Computed values

GeV₃ in Cmcm by PET-OMAD-S (machine-learned potential) => cell volume per atom 13 Å3/atom [measured: GeV3 (Pm-3n): volume 13.61 Å³/atom (diffraction)]
O₄Sn₂Ti in P4₂/mbc by DFT-PBEsol => cell volume per atom 15 Å3/atom
Ni2Mo in P63/mmc by SevenNet-0 (machine-learned potential) => cell volume per atom 12 Å3/atom
CdPb4SeTe4 in Imm2 by DFT-HSE06 => cell volume per atom 33 Å3/atom
CCo₂ in Pnnm by CHGNet 0.3.0 (machine-learned potential) => cell volume per atom 9 Å3/atom [measured: volume 9.38 Å³/atom (diffraction)]
Ta2V3Rh in R-3m by DFT-PBEsol => cell volume per atom 15 Å3/atom
As₂Br₂MoW in P3m1 by r2SCAN+rVV10 => cell volume per atom 21 Å3/atom
CoIrNi4Zn2C2 in I4/mmm by rMS-RPBEl => cell volume per atom 11 Å3/atom
ordered NiGe₁.₅Si₀.₅ in Aem2 by MACE-MPA-0 (machine-learned potential) => cell volume per atom 15 Å3/atom
O₆PtSr₂Ti in P4/mcc by DFT-r2SCAN => cell volume per atom 12 Å3/atom
Al₅Cu₄Ru in C2/m by DFT-PBEsol => cell volume per atom 14 Å3/atom
C₄Cl₃CoGeO₄ in R3 by CHGNet 0.3.0+D3(BJ) (machine-learned potential) => cell volume per atom 18 Å3/atom
Ga₂SSb₂Se₅ in Cm, +0.75% uniaxial strain along [001] by HSE06+D3 => cell volume per atom 25 Å3/atom
normal spinel Al₂MgO₄, +0.75% uniaxial strain along [111] by DFT-PBEsol => cell volume per atom 10 Å3/atom [measured: unstrained Al2MgO4 (Fd-3m): volume 9.42 Å³/atom (diffraction)]
Cr₂Ta₃ in I4/mmm, +1.2% biaxial strain in the (001) plane by DFT-PBEsol => cell volume per atom 15 Å3/atom
NiSc₃Zn₂ in P4/mmm by DFT (LDA) => cell volume per atom 16 Å3/atom
monoclinic benzene (C₆H₆) by rVV10 => cell volume per atom 9 Å3/atom [measured: volume 8.37 Å³/atom (120 K, diffraction)]
Ba₄Bi₃LiO₁₂ in Im-3m by DFT-HSE06 => cell volume per atom 15 Å3/atom
Pt₂Si₃ in P6₃/mmc, +2% biaxial strain in the (10-10) plane by DFT-r2SCAN => cell volume per atom 16 Å3/atom
Au₂KP in I-42d, +0.75% biaxial strain in the (001) plane by TPSS (remark: doubtful) => cell volume per atom 32 Å3/atom
AtTl in Fm-3m by PBEsol+SOC => cell volume per atom 42 Å3/atom
CoRu₉ in P-6m2 by DFT-r2SCAN => cell volume per atom 13 Å3/atom
AlNbO₄ in P2₁2₁2, -1% biaxial strain in the (100) plane by DFT-PBEsol => cell volume per atom 10 Å3/atom
C₃Ga₃Lu in Cc by DFT-r2SCAN => cell volume per atom 13 Å3/atom
Sb2O2Se in Immm, at 1 GPa by PET-OMAD-S (machine-learned potential) => cell volume per atom 20 Å3/atom
K₃SeTaTe₃ in R3m, -0.5% uniaxial strain along [0001] by DFT-r2SCAN => cell volume per atom 38 Å3/atom
C₄Nb₂TaW in R3m by DFT-HSE06 => cell volume per atom 11 Å3/atom
MoP2 in C2/m by DFT (LDA) => cell volume per atom 14 Å3/atom
KBa2O6I in R-3, +0.8% uniaxial strain along [11-20] by DFT-r2SCAN => cell volume per atom 16 Å3/atom
NiRu₅Si₆ in C2/m by DFT-r2SCAN => cell volume per atom 12 Å3/atom
MoPd4Au3 in I4/mmm by DFT-PBEsol => cell volume per atom 15 Å3/atom
Ag₂Mn₃ in I4/mmm by PET-OMat-S (machine-learned potential) => cell volume per atom 15 Å3/atom